1. Y2Pt3ZnGa4 [P-4m2], point defect V_Y (q = 0), 30-atom cell, chemical potentials of the pure elements: PET-OMAD-S (machine-learned potential) (remark: doubtful: it relaxed to a cell whose proportions differ from the given one's by over 8%) defect formation energy 4.0 eV
2. LiSrBO3 [P21/c]: vdW-DF-cx calculated widest band gap in the vicinity of the Fermi level 4.497 eV, calculated electronic gap between occupied and empty levels 4.497 eV; vs measured: LiSrBO3 (P21/c): optical gap 5.81 eV (powder, Gd-doped phosphor study, sol-gel, diffuse reflectance)
3. Rh4ZnGe2 [P4/mmm], neutral N interstitial, 28-atom cell, from the pure elements: PET-OMat-S (machine-learned potential) defect formation energy 2.5 eV
4. copper(II) hexafluorozirconate [C2/m]: PBEsol+DMFT maximum long-time d-shell magnetic moment in the paramagnetic phase 0.967 μ_B, max. instantaneous d moment 0.987 μ_B
5. Ca5Ir3S9O3 [P-62m]: SevenNet-l3i5 (machine-learned potential) (remark: doubtful: the cell and its end members may not have kept one structure) excess enthalpy over a mechanical mixture of P-62m Ca5Ir3O12 and P-62m Ca5Ir3S12 217.8 meV per atom
6. chalcostibite copper antimony disulphide [Pnma], vanadium dopant on a copper site, 1/8 substitution: r2SCAN net μ_spin per cell 2.083 μ_B, maximum local spin moment 1.980 μ_B
7. Fe5CoAl6 [Cmmm]: MS-PBEl net magnetic moment μ 0.2 μB/atom
8. CuAl2-type iron digermanide, point defect Au_Ge, 1/16 substitution: PBEsol cell parameter a 5.852 angstrom, c lattice constant 4.869 angstrom, ⟨d⟩ from the doped site to its 15 NNs 2.883 angstrom, volumetric strain based on volume per atom 1.371 %
9. NiTi [P21/m]: PBEsol average volume per atom 13 Å^3/atom; vs measured: volume 13.69 Å³/atom (diffraction)
10. Mg2ZnO3 [P42/mmc], Al substituting for Zn, 1 in 8: OFR2 (remark: doubtful: it includes the strain energy of another functional's geometry) substitutional energy -2.6 eV
11. Cd2SSe [Pmm2], point defect V_S (q = 0) (site 2 of 2), 24-site supercell: M06-SX calculated widest band gap in the vicinity of the Fermi level 1.744 eV, calculated electronic gap between occupied and empty levels 1.744 eV
12. LaRuZn [P-62m], (10-10) surface, 18.0 Å film: PBEsol calculated VBM–CBM gap 0.0 eV